DFT results

## TiAl (P-3m1)
SCAN results
cell volume per atom: 16.6 Å^3/atom

## rock-salt lead(II) selenide (Fm-3m)
r2SCAN+rVV10 results
cell volume per atom: 29.1 Å^3/atom
measured: volume 28.67 Å³/atom (298 K, diffraction)

## K4IBr3 (Pm-3m)
PBEsol results
cell volume per atom: 37.5 Å^3/atom

## rutile stannic oxide, (001) biaxial strain, ε = -1%
PBEsol+D3 results
cell volume per atom: 12.3 Å^3/atom
measured: unstrained SnO2 (P42/mnm): volume 11.91 Å³/atom (diffraction)

## HfSiC2 (R3m), (0001) biaxial strain, ε = -2.4%
PBEsol results
cell volume per atom: 12.5 Å^3/atom

## GaAl2NP2 (P3m1), (0001) biaxial strain, ε = -2.25%
r2SCAN results
cell volume per atom: 16.3 Å^3/atom

## Ga3NP2 (I-4m2), (001) biaxial strain, ε = -0.75%
PET-OMat-S (machine-learned potential) results
cell volume per atom: 17.3 Å^3/atom

## NaYSe2 (R-3m), (0001) biaxial strain, ε = -1.6%
PBE results
cell volume per atom: 25.7 Å^3/atom

## Sr3PbSe4 (Pm-3m)
PET-OMAD-S (machine-learned potential) results
cell volume per atom: 29.5 Å^3/atom

## epsilon-titanium dihydride
PBEsol results
cell volume per atom: 7.0 Å^3/atom
measured: volume 7.25 Å³/atom (diffraction)

## alpha-lithia, (111) biaxial strain, ε = -1.2%
rigid-ion Morse (force field) results
cell volume per atom: 8.1 Å^3/atom
measured: unstrained Li2O (Fm-3m): volume 8.18 Å³/atom (diffraction)

## Ga2AlAs3 (I-4m2)
PET-OMAD-S (machine-learned potential) results
cell volume per atom: 22.8 Å^3/atom

## MgZnSe2 (R3m)
LAK results
cell volume per atom: 25.1 Å^3/atom

## kotulskite (palladium monotelluride) (P63/mmc)
LDA results
cell volume per atom: 20.4 Å^3/atom
measured: volume 21.17 Å³/atom (diffraction)

## alpha-trimagnesium diantimonide, +1% [11-20] uniaxial strain
PBEsol results
cell volume per atom: 25.9 Å^3/atom
measured: unstrained Mg3Sb2 (P-3m1): volume 26.18 Å³/atom (diffraction)

## Al2NP (R3m), -1.6% biaxial strain in the (0001) plane
vdW-DF-C09 results
cell volume per atom: 14.9 Å^3/atom

## Ta2CuAl5 (P4/mmm)
PET-OMAD-S (machine-learned potential) results
cell volume per atom: 15.3 Å^3/atom

## Ruddlesden-Popper distrontium titanate (I4/mmm), under 2 GPa
PBEsol results
cell volume per atom: 13.3 Å^3/atom
measured: Sr2TiO4 (I4/mmm) at ambient pressure: volume 13.58 Å³/atom (diffraction)

## ordered Ga0.5Sc0.5N (P3m1)
PBEsol results
cell volume per atom: 12.8 Å^3/atom

## aluminium nitride (AlN), (0001) biaxial strain, ε = +4.5%
PBE results
cell volume per atom: 11.3 Å^3/atom
measured: unstrained AlN (P63mc): volume 10.43 Å³/atom (diffraction)

## c-boron nitride, -2.4% [110] uniaxial strain
TPSS results
cell volume per atom: 5.8 Å^3/atom
measured: unstrained BN (F-43m): volume 5.91 Å³/atom (diffraction)

## rhombohedral germanium monotelluride, under 0.5 GPa
PBE results
cell volume per atom: 27.5 Å^3/atom
measured: GeTe (Fm-3m) at ambient pressure: volume 27.27 Å³/atom (diffraction)

## ordered Ge0.5Si0.5C (R3m)
SCAN results
cell volume per atom: 11.6 Å^3/atom

## pyrite iron disulphide
PBEsol results
cell volume per atom: 12.6 Å^3/atom
measured: volume 13.24 Å³/atom (diffraction)